Calculated properties

orthorhombic ZrZnPbAl (Pmmm), (001) biaxial strain, ε∥ = -2.4%, ε⊥ = 0; PBEsol (remark: doubtful); ⟨vF⟩: 5.815 10⁵ m/s
Ag3SeO3F3 (R3); r2SCAN; unit-cell parameter a: 5.430 Å; c-axis length: 16.80 Å; theoretical density: 5.896 g cm⁻³; average distance from each atom to its closest neighbor: 2.029 Å
KPH (P1), +1.5% uniaxial strain along [100]; PBEsol; strain energy: -0.117 meV per atom; applied uniaxial stress (σ > 0 for tension): 0.152 GPa
monoclinic MgHg3TeSe3 (Cm); PBEsol; volume per atom: 30 Å3/atom
triclinic AgAu5Sn4Sb4 (P-1), under 2 GPa pressure; PET-OMAD-S (machine-learned potential); volume per atom: 23 Å3/atom
monoclinic CrPd2 (P21/m), (001) biaxial strain, ε∥ = +2.4%, ε⊥ = 0; PBEsol; density of states within about 0.4 eV of the Fermi energy: 1.161 states/eV per atom; maximum spin magnetic moment on a single atom: 2.937 μ_B; mean biaxial stress (tension positive): 7.957 GPa
tetragonal Zr2WAu (P4/mmm); PBEsol; density of states within about 0.2 eV of the Fermi energy: 0.765 states/eV per atom; ⟨vF⟩: 4.233 10⁵ m/s; Hill shear modulus: 49.26 GPa; Young's modulus E in the Hill approximation: 134.0 GPa; single-crystal elastic constant C11: 239.2 GPa; single-crystal elastic constant C12: 134.8 GPa
tetragonal Ti3MnFe2 (P4/mmm); PBEsol+DMFT; largest persistent d-electron local moment in the paramagnet: 0.392 μ_B; maximum equal-time d-shell moment: 1.888 μ_B; effective mass enhancement: 1.383
rhombohedral Sr3Bi2Se4Te2 (R-3m); rVV10; volume per atom: 33 Å3/atom
tetragonal InMn2Rh3 (P4/mmm); r2SCAN+SOC; density of states within about 0.2 eV of the Fermi energy: 0.677 states/eV per atom; maximum spin magnetic moment on a single atom: 3.872 μ_B; maximum absolute site-resolved orbital moment m_orb: 0.016 μ_B
monoclinic YScTl2S4 (P2/m); PBEsol; polycrystalline shear wave velocity: 2.298 km s⁻¹; elastic-constant Debye temperature TD: 264.9 K
orthorhombic tungsten mononitride (Pnma); PET-OMAD-S (machine-learned potential); volume per atom: 10 Å3/atom; vs lab value: WN (P-6m2): volume 10.23 Å³/atom (diffraction)
tetragonal K2CdH4 (I4/mmm); PBEsol; electron effective mass m*: 0.37 m_0
cubic carbon dioxide (Pa-3); r2SCAN+D3(BJ); electron effective mass m*: 0.70 m_0
VTi2Si3C6 (P3m1), +1% uniaxial strain along [11-20]; PBEsol; calculated VBM–CBM gap: 0.0 eV
orthorhombic Cd2Hg2SeTe3 (Fmm2); Stillinger-Weber (force field); minimum optical phonon frequency ω_min at the Γ point (imaginary modes negative): 63.17 cm⁻¹